Simulation summary

1. CuSbOS [R3m], under 2 GPa pressure: PBE (remark: without LO-TO splitting) highest zone-center phonon 311 cm⁻¹
2. ZrCl (zirconium chloride), isolated sheet, strained +0.8% along both in-plane axes: r²SCAN (remark: without LO-TO splitting) highest zone-center phonon 302 cm⁻¹
3. rock-salt SiC [Fm3̄m]: GFN1-xTB (tight binding) (remark: without LO-TO splitting) highest zone-center phonon 300 cm⁻¹; vs observed: SiC (3-layer polytype, F-43m): highest zone-centre phonon 795 cm⁻¹ (Raman)
4. cubic perovskite BaTiO₃, under biaxial strain of +2% in the (001) plane: PET-OMat-S (machine-learned potential) (remark: without LO-TO splitting) highest zone-center phonon 451 cm⁻¹; vs observed: unstrained BaTiO3 (tetragonal perovskite, P4mm): highest zone-centre phonon 520 cm⁻¹ (powder, 300 K, Raman spectroscopy)
5. IrCu4Al7 [Pmmm]: MACE-MPA-0 (machine-learned potential) (remark: without LO-TO splitting) highest zone-center phonon 437 cm⁻¹
6. ZrMoN2 [P-6m2], +1% biaxial strain in the (0001) plane, other dimensions held: PET-OMAD-S (machine-learned potential) (remark: without LO-TO splitting) highest zone-center phonon 571 cm⁻¹
7. Be₃MgS₃Se [R3m]: PET-OMat-S (machine-learned potential) (remark: without LO-TO splitting) highest zone-center phonon 612 cm⁻¹
8. PbSnO₂ (lead tin oxide) [P4mm]: LDA (remark: without LO-TO splitting) highest zone-center phonon 455 cm⁻¹